Simulation summary

r2SCAN meta-GGA run on TiPd2 (space group I4/mmm), -3% uniaxial strain along [100] finished: lattice parameter c = 8.662 Å, density = 9.439 g cm⁻³, nearest-neighbor distance averaged over all atoms = 2.677 Å, shortest bond length from Pd to its first coordination sphere = 2.677 Å, maximum first-shell bond length around palladium = 3.361 Å, ⟨ε_⊥⟩ = 1.567 %; vs experiment: unstrained TiPd2 (MoSi2 type, I4/mmm): a = 3.24, c = 8.48 Å
r2SCAN meta-GGA run on tetragonal lithium manganese tin selenide (Li2MnSnSe4) (space group I-4), +1.5% isotropic strain within the (110) plane finished: lattice parameter c = 11.69 Å, density = 4.026 g cm⁻³, nearest-neighbor distance averaged over all atoms = 2.550 Å, shortest bond length from Li to its first coordination sphere = 2.551 Å, maximum first-shell bond length around lithium = 2.619 Å, strain component in the direction normal to (110) = -1.243 %; vs experiment: unstrained Li2MnSnSe4 (orthorhombic): density 4.126 g/cm³ (X-ray density)
r2SCAN meta-GGA run on tetragonal Pd5Cu4 intermetallic (space group I4/mmm), +1% isotropic strain within the (100) plane finished: lattice parameter c = 3.737 Å, density = 10.63 g cm⁻³, nearest-neighbor distance averaged over all atoms = 2.640 Å, shortest bond length from Pd to its first coordination sphere = 2.633 Å, maximum first-shell bond length around palladium = 2.837 Å, strain component in the direction normal to (100) = -0.975 %
DFT (PBEsol) run on monoclinic SiO2 (space group P2_1/c), -2% isotropic strain within the (001) plane (remark: doubtful) finished: lattice parameter c = 17.61 Å, strain component in the direction normal to (001) = 0.663 %
HSE06 hybrid DFT run on chalcopyrite ZnGeAs2, uniaxial [100] strain of +2.4% finished: lattice parameter c = 11.13 Å, density = 5.210 g cm⁻³, nearest-neighbor distance averaged over all atoms = 2.453 Å, shortest bond length from As to its first coordination sphere = 2.443 Å, maximum first-shell bond length around arsenic = 2.479 Å, ⟨ε_⊥⟩ = -0.695 %; vs experiment: unstrained ZnGeAs2 (chalcopyrite, I-42d): a = 5.672, c = 11.153 Å (298 K), density 5.32 g/cm³
r2SCAN+D3(BJ) run on rhombohedral COS (space group R3m) finished: lattice parameter c = 5.846 Å, density = 1.597 g cm⁻³, nearest-neighbor distance averaged over all atoms = 1.292 Å; vs experiment: a = 6.21, c = 5.87 Å (F0_2, below 135 K)
r2SCAN meta-GGA run on La2Pd4Al3Si (space group P-4m2), +2.4% biaxial strain in the (100) plane finished: lattice parameter c = 10.32 Å, density = 6.798 g cm⁻³, nearest-neighbor distance averaged over all atoms = 2.667 Å, shortest bond length from Pd to its first coordination sphere = 2.493 Å, maximum first-shell bond length around palladium = 2.609 Å, strain component in the direction normal to (100) = -2.280 %
HSE06 hybrid DFT run on orthorhombic Cu2ZnGeS4 (space group Ama2), -3% isotropic strain within the (001) plane (remark: doubtful: the cell may not be fully relaxed) finished: lattice parameter c = 11.08 Å, density = 4.374 g cm⁻³, nearest-neighbor distance averaged over all atoms = 2.257 Å, shortest bond length from Ge to its first coordination sphere = 2.190 Å, maximum first-shell bond length around germanium = 2.287 Å, strain component in the direction normal to (001) = 5.051 %; vs experiment: unstrained Cu2ZnGeS4 (tetragonal): density 4.3561 g/cm³ (from lattice parameters, X-ray)
r2SCAN meta-GGA run on Ir3Te4 (space group R-3m), -1.6% biaxial strain in the (11-20) plane finished: lattice parameter c = 35.90 Å, density = 11.02 g cm⁻³, nearest-neighbor distance averaged over all atoms = 2.622 Å, shortest bond length from Te to its first coordination sphere = 2.659 Å, maximum first-shell bond length around tellurium = 2.689 Å, strain component in the direction normal to (11-20) = 1.252 %
DFT (PBEsol) run on hexagonal BaAg2 intermetallic (space group P6/mmm) (remark: doubtful) finished: lattice parameter c = 4.247 Å
r2SCAN meta-GGA run on stillwellite-type PbBPO5, -1.2% isotropic strain within the (10-10) plane finished: lattice parameter c = 6.797 Å, density = 5.828 g cm⁻³, nearest-neighbor distance averaged over all atoms = 1.615 Å, shortest bond length from P to its first coordination sphere = 1.502 Å, maximum first-shell bond length around phosphorus = 1.580 Å, strain component in the direction normal to (10-10) = 0.939 %; vs experiment: unstrained PbBPO5 (P3121): a = 6.851, c = 6.821 Å (diffraction)
r2SCAN meta-GGA run on tetragonal Cd2OTe (space group I-42d), +0.75% isotropic strain within the (100) plane finished: lattice parameter c = 11.46 Å, density = 6.360 g cm⁻³, nearest-neighbor distance averaged over all atoms = 2.384 Å, shortest bond length from Cd to its first coordination sphere = 2.230 Å, maximum first-shell bond length around cadmium = 2.234 Å, strain component in the direction normal to (100) = -1.212 %
HSE06+D3 run on beta-acetonitrile (C2H3N) (space group Cmc21), +4.5% uniaxial strain along [010] (remark: doubtful: two programs disagree under rVV10) finished: lattice parameter c = 7.667 Å; vs experiment: C2H3N (Cmc21): a = 6.187, b = 5.282, c = 7.887 Å (206 K, diffraction, on the paper's own axes)
DFT (PBEsol) run on Ni3Au4 (space group I4/mmm), -2.4% uniaxial strain along [100] finished: lattice parameter c = 25.15 Å, density = 16.17 g cm⁻³, nearest-neighbor distance averaged over all atoms = 2.564 Å, shortest bond length from Au to its first coordination sphere = 2.634 Å, maximum first-shell bond length around gold = 3.061 Å, ⟨ε_⊥⟩ = 1.165 %
r2SCAN meta-GGA run on Zr2W3TiC6 (space group P4mm), +2% biaxial strain in the (100) plane finished: lattice parameter c = 13.63 Å, density = 10.31 g cm⁻³, nearest-neighbor distance averaged over all atoms = 2.198 Å, shortest bond length from Zr to its first coordination sphere = 2.246 Å, maximum first-shell bond length around zirconium = 2.350 Å, strain component in the direction normal to (100) = -1.325 %
DFT (PBEsol) run on Hf3TaNi4 (space group P4/mmm) (remark: doubtful) finished: lattice parameter c = 12.50 Å